Ca2N (calcium nitride) (R-3m, rhombohedral), (11-20) surface, 5.3-Å-thick slab; WC; workfunction 1.28 eV [observed: Ca2N (R-3m): work function 3.5 eV (photoemission)]